Calculated properties

trigonal MgSe2Te2Zn3 (space group P3m1, No. 156), (0001) plane strained biaxially by +0.8% / AM05 / hole effective mass mh* harmonically averaged over directions 0.331 m0 / E_strain 0.966 meV/atom / average in-plane stress (tensile positive) 0.717 GPa
trigonal CrN3VW (space group P3m1, No. 156) / MACE-MPA-0 (machine-learned potential) (remark: without LO-TO splitting) / highest-frequency Γ mode without LO–TO splitting 472 1/cm
hexagonal GePd3Ru3Si2 (space group P-6, No. 174) / AM05 / DOS within ~0.2 eV of EF 0.996 states/eV per atom / highest spin moment of any atom 0.001 μ_B
orthorhombic Si4Ti3V (space group Pmmm, No. 47), -1.2% [100] uniaxial strain / PET-OMat-S (machine-learned potential) / E_strain 0.920 meV/atom / uniaxial stress (+ tensile, − compressive) -1.762 GPa
cubic perovskite PbSnO3 (space group Pm-3m) / SCAN / computed minimum direct band gap 3.291 eV; vs experiment: PbSnO3 (Fd-3m): band gap 2.8 eV (powder, UV-vis diffuse reflectance)
hexagonal Hf3Pt (space group P63/mmc, No. 194), at p = 2.5 GPa / DFT-PBEsol / DOS within ~0.2 eV of EF 1.002 states/eV per atom
tetragonal HfN4TaZr2 (space group P4mm, No. 99) / MACE-MPA-0 (machine-learned potential) / elastic modulus C44 76.70 GPa
orthorhombic Ge2Si4W3 (space group Fmm2, No. 42), (010) plane strained biaxially by -0.8% / DFT-r2SCAN / longest Si–X distance (X = first-shell neighbor) 2.689 Å / lattice strain perpendicular to the (010) planes 0.275 %
rhombohedral Bi2PdPtSc2 (space group R3m, No. 160) / DFT-PBEsol / enthalpy of formation -0.91 eV/atom
SrZrO3 (space group P4mm) / DFT-r2SCAN / computed E_gap 3.95 eV
orthorhombic HfO8Ti2Zr (space group C222, No. 21), ε = +1.6% along [001], all other strain components zero / DFT-PBEsol / average nearest-neighbour interatomic distance 1.988 Å / shortest bond length from Zr to its first coordination sphere 2.042 Å / longest Zr–X distance (X = first-shell neighbor) 2.159 Å
orthorhombic PdPt2 (space group Immm, No. 71), same cell size and shape as PdNi2 / vdW-DF2 / DOS within ~0.2 eV of EF 1.507 states/eV per atom / Fermi velocity averaged over the Fermi surface 3.838 10⁵ m/s
MnFCl (space group F-43m) / DFT-PBE (remark: not the ground state) / average volume per atom 16.5 A^3/atom
cubic NbSe4Tl3 (space group I-43m, No. 217), (110) plane strained biaxially by +1% / DFT-PBE / ρ 6.471 g/cm^3 / average nearest-neighbour interatomic distance 2.746 Å / shortest bond length from Nb to its first coordination sphere 2.418 Å / longest Nb–X distance (X = first-shell neighbor) 2.421 Å / lattice strain perpendicular to the (110) planes -1.158 %
NbS2, 2D slab / DFT-PBEsol / cell parameter a 3.299 Å / average nearest-neighbour interatomic distance 2.461 Å / out-of-plane distance between the outermost atoms 3.115 Å
double perovskite MnNiO6Y2 / PBE+U / net magnetic moment μ 0.50 μ_B/atom; vs experiment: saturation moment per atom 0.485 μB (polycrystal, magnetisation at 5 K and 5 T)